Simulation summary

[PBE0@PBE] SnSiS3 (R3c, No. 161): computed band gap Eg = 1.92 eV
[PBE+rVV10L] PdNiGe2(100) (Pmn21, No. 31), 7.1 Å film: computed band gap Eg = 0.00 eV
[r2SCAN+rVV10] Hf2ZrSTeSe4 (Cm, No. 8): computed band gap Eg = 0.34 eV
[PBE] Nb6HgSn (Pm-3): computed band gap Eg = 0.00 eV
[PBEsol] cobalt antimonate (CoSb2O6) (P42/mnm, No. 136), (100) facet, 7.0 Å film: computed band gap Eg = 0.00 eV; vs experiment: bulk CoSb2O6 (P42/mnm): optical gap = 1.82 eV (powder, UV-visible spectroscopy)
[HSE06@PBE] cadmium sulphide (CdS) (P63/mmc, No. 194), (10-10) facet, 6.6 Å film: computed band gap Eg = 1.55 eV; vs experiment: bulk CdS (P63mc): band gap = 2.42 eV (bulk)
[PBEsol] rock-salt calcium telluride(110) (Fm-3m, No. 225), 8.9 Å film: computed band gap Eg = 1.53 eV; vs experiment: bulk CaTe (Fm-3m): optical gap = 4.1 eV
[PBE] wurtzite InP (P63mc): computed band gap Eg = 0.50 eV; vs experiment: InP (P63mc): band gap = 1.42 eV (nanostructure, 300 K, photoluminescence)
[HSE06@PBE] HfSiC2 (R3m, No. 160): computed band gap Eg = 2.06 eV
[HSE06] ordered Hf0.5Zr0.5O2(100) (Cmmm, No. 65), 10.3 Å film: computed band gap Eg = 4.16 eV
[HSEsol] K3Mg2CdF9 (P-3m1, No. 164): computed band gap Eg = 7.51 eV
[PBEsol] PtAu(11-20) (R-3m, No. 166), 7.0 Å film: computed band gap Eg = 0.00 eV; vs experiment: bulk Au0.5Pt0.5 (alloy): band gap = 0 eV (metallic, no gap)